First-principles data

| Crystal | Space group | System | Functional | Result | experiment |
|---|---|---|---|---|---|
| Zn2MgS3 | Fdd2 | - | DFT (r2SCAN) | density 3.38 g/cm³; energy above competing phases 21 meV/atom; cohesive energy 3.45 eV/atom | - |
| (110) AlMoFe2 surface | Fm-3m | - | DFT (r2SCAN) | work function 4.72 eV | - |
| IrBa2O5 | Pnma | - | r2SCAN+rVV10 | elongation of the equilibrium shape 1.51; flatness of the equilibrium shape 1.18; share of the equilibrium shape on its main form of face 37 %; mean surface energy of the equilibrium shape 0.864 J/m²; formation energy of a 5 nm particle -2.023 eV per atom; sphericity of the equilibrium shape 0.90 | - |
| PdK2C2 | P-3m1 | - | hybrid DFT (HSE06) | computed least direct gap 2.29 eV; computed band gap with spin-orbit coupling 2.19 eV | smallest direct gap 2.55 eV (powder, diffuse reflectance), optical gap 2.55 eV (at the absorption edge's inflection point, at an unstated temperature, by diffuse reflectance, on a powder) |
| Sc4AsTe3 | Cmmm | neutral Te vacancy, Te-rich | DFT (r2SCAN) | formation energy 3.57 eV | - |
| Cd2TiO4 | Fd-3m | - | the RPA on formation and cohesion (on r2SCAN's orbitals) | cohesive energy by the RPA 4.41 eV per atom | - |
| Y2OS2 | P21/c | - | a fit to the RPA's screening (on r2SCAN's bands) | inverse range of the screening 1.34 Å⁻¹ | - |
| Zr32C31 | Pm-3m | without spin polarization | DFT (r2SCAN) | density 6.53 g/cm³; cohesive energy 7.64 eV/atom; states at Fermi level 0.14 per eV per atom | - |
| ZnCu6Ge | P-6m2 | - | r2SCAN+rVV10 | elongation of the equilibrium shape 1.07; flatness of the equilibrium shape 1; share of the equilibrium shape on its main form of face 40 %; mean surface energy of the equilibrium shape 1.55 J/m²; formation energy of a 5 nm particle 0.111 eV per atom; sphericity of the equilibrium shape 0.94 | - |
| Zr3Y4O12 | P-1 | - | an optimally tuned hybrid (PBE-based, with a spin-orbit correction) | computed excess of the least direct gap over the band gap, by the optimally tuned hybrid 0.14 eV | - |
| (30-1) ordered Bi2Te0.5S2.5 surface | P21/m | - | RPBE | adsorption energy of H by RPBE 0.51 eV | - |
| AcGe2 | I41/amd | (107) surface | DFT (r2SCAN) | surface energy 0.65 J/m2 | - |